| Compound | Space group | System | Method | Volume [Å³/atom] | expt. |
|---|---|---|---|---|---|
| PbInZn4Hf6 | I4/mmm, #139 | +2% isotropic strain within the (001) plane | DFT (PBEsol) | 19 | - |
| AgTi | R-3m, #166 | - | EAM (force field) | 18 | AgTi (P4/mmm): volume 17.17 Å³/atom (diffraction) |
| chromium aluminium carbide | R3m, #160 | - | DFT (r2SCAN) | 11 | - |
| Ba2CaCu2Tl2O8 | I4/mmm | - | DFT (r2SCAN) | 15 | volume 14.52 Å³/atom (diffraction) |
| In3Al2P3As2 | R3m | - | PET-OMat-S (machine-learned potential) | 25 | - |
| ordered IrPdSb0.5As0.5 | P4mm, #99 | - | hybrid DFT (HSE06) | 17 | - |
| SeS | C2 | - | r2SCAN+D3(BJ) | 27 | - |
| AlPtSr2 | R3m, #160 | -1.2% isotropic strain within the (0001) plane | mBEEF | 33 | - |